Computed values

Q: What does r2SCAN+rVV10 give for CISc2 (space group #194)?
A: The ρ_calc is 5.10 g/cm3, the formation energy ΔEcp relative to the most competing phases is 5 meV per atom, the cohesive energy Ec is 5.33 eV/atom and the DOS at EF is 0.63 per eV per atom.

Q: What does r2SCAN+rVV10 give for F7VZn (space group #74)?
A: The ρ_calc is 3.42 g/cm3, the formation energy ΔEcp relative to the most competing phases is 46 meV per atom and the cohesive energy Ec is 4.21 eV/atom.

Task: estimate the r2SCAN result for KLa2Te3 (space group #164).
Answer: magnetization M 0.00 μB per atom

Q: What does HSE06 give for F7GaOZn3 (space group #44)?
A: The mean atomic volume is 11.6 Å^3/atom.

Q: What does r2SCANh give for Ge4TeSe3 (space group R3m)?
A: The magnetization M is 0.00 μB per atom.

Q: What does r2SCAN+U give for the (10-1) F5GaV surface (space group #15)?
A: The E_surf is 0.58 J m⁻².

Q: What does r2SCAN give for Cu3O4 (space group #2)?
A: The shear modulus is 20 GPa and the Young's modulus is 54 GPa.

Q: What does RPBE give for the (001) F2N7Pr12 surface (space group #12)?
A: The RPBE molecular adsorption energy of N2 is -1.22 eV.

Task: estimate the r2SCAN+rVV10 result for MoNO7Si7Sr24 (space group #1).
Answer: shear modulus 33 GPa and Young's modulus 82 GPa

Q: What does r2SCAN give for vanadium nitride (space group #194)?
A: The formation energy from the elements is -1.25 eV/atom.
Experimentally, VN (cubic, Fm-3m) has a formation enthalpy of -217.1 kJ/mol (298 K).

Q: What does r2SCAN+rVV10 give for Br4PbRb2 (space group #61)?
A: The shear modulus is 5 GPa and the Young's modulus is 14 GPa.

Q: What does r2SCAN give for In2O26Zn23 (space group #38)?
A: The formation energy from the elements is -1.57 eV/atom.

Task: estimate the r2SCAN result for Sr2LaW2N6 (space group I4/mmm).
Answer: magnetization M 0.00 μB per atom

Q: What does r2SCAN+rVV10 give for the (01-12) NOTi3 surface (space group #161)?
A: The E_surf is 2.29 J m⁻².

Task: estimate the r2SCAN result for BaCo2Si2 (space group Pnma).
Answer: compression modulus 57 GPa

Q: What does PBEsol ΔSCF, scaled to measurement give for NaBa2SrCaB3N6 (space group C2/m) (site: Sr)?
A: The estimated energy of the first Ce³⁺ 4f–5d absorption band is 2.68 eV.

Task: estimate the r2SCAN result for Ge2Nb3Te5 (space group Pm-3m) (remark: the magnetic order is undecided).
Answer: largest local moment 0.60 Bohr magnetons, magnetisation μ0M 0.10 T, absolute spin polarisation at the Fermi level 91 % and ferromagnetic stabilization energy relative to the lowest competing magnetic order 2 meV per magnetic atom

Task: estimate the HSE06 result for BaAc2Al2TiO9 (space group P63/mmc).
Answer: calculated band-gap energy 4.28 eV

Q: What does r2SCAN give for LuO3Rh (space group #29)?
A: The mean atomic volume is 11.6 Å^3/atom.

Task: estimate the r2SCAN+rVV10 result for Ba2RuN4 (space group Pnma).
Answer: magnetization M 0.00 μB per atom

Task: estimate the r2SCAN+rVV10 result for CsO9TaY4 (space group #11).
Answer: calculated minimum vertical gap between the valence and conduction bands 3.36 eV

Q: What does r2SCAN give for BrClCs2F4Te (space group #15)?
A: The magnetization M is 0.00 μB per atom.

Task: estimate the r2SCAN+rVV10 result for the (011) Ag2SbTb5 surface (space group #33).
Answer: E_surf 1.17 J m⁻²

Q: What does r2SCAN give for AsNiZn (space group #62)?
A: The mean atomic volume is 14.5 Å^3/atom.

Q: What does DD-RSH-CAM with spin-orbit coupling give for In5P8S5 (space group #5)?
A: The calculated band-gap energy is 1.31 eV.

Task: estimate the r2SCAN result for Hf2InOs4Sb (space group #123).
Answer: compression modulus 239 GPa

Task: estimate the HSE06 result for AgInO7V2 (space group #5).
Answer: calculated minimum vertical gap between the valence and conduction bands 3.61 eV, ρ_calc 4.67 g/cm3 and formation energy ΔEcp relative to the most competing phases -9 meV per atom

Task: estimate the rev-vdW-DF2 result for OsTe2 (space group Pnnm).
Answer: ρ_calc 10.55 g/cm3 and formation energy ΔEcp relative to the most competing phases -49 meV per atom

Task: estimate the r2SCAN+rVV10 result for As4CsGeNb3 (space group #191) (NM calculation).
Answer: formation energy from the elements -0.47 eV/atom

Task: estimate the r2SCAN result for Ag in an interstitial position (Ag_i) in Ba2F7Tl (space group #14).
Answer: Ag binding energy (one added atom) -1.36 eV, change in cell volume induced by one extra silver atom 15.5 Å3 and change in total cell magnetisation on addition of one silver atom 1 Bohr magnetons

Q: What does r2SCAN+U give for Cu2O17Ti8 (space group #2)?
A: The mean atomic volume is 13.4 Å^3/atom.

Q: What does r2SCAN give for Al3FeZr2 (space group #166)?
A: The spin polarization of the current (negative for minority spin) is 1 %, the smallest principal plasma frequency is 3.16 eV, the largest principal value of the plasma frequency tensor is 4.22 eV, the ρλ figure of merit is 14.3 10⁻¹⁶ Ω m², the best-axis ρλ product is 10.5 10⁻¹⁶ Ω m² and the (ρλ)_max (worst axis) is 17.4 10⁻¹⁶ Ω m².